formula  space group  case  theory  volume per atom [Å³ per atom]  measured
As4In2SnZn  I-42m  -  LDA  25.7  -
W7Ni  Im-3m  -  r2SCAN  15.4  -
C4H12Si  Pnma  at 2 GPa  r2SCAN+D3(BJ)  7.8  -
C14H12N2O4  P-1  +0.8% biaxial strain in the (001) plane  PET-OMAD-S+D3(BJ) (machine-learned potential)  9.0  unstrained C14H12N2O4 (P-1): volume = 9.58 Å³/atom (150 K, diffraction)
CoRu3Si5W  P4mm  -  r2SCAN  12.3  -
B4Hf3  Immm  external pressure of 5 GPa  HSE06  11.4  -
CHf4Mg2N  P-3m1  -  PET-OMAD-S (machine-learned potential)  17.2  -
BrIIn2  C2/m  -  rev-vdW-DF2  39.7  -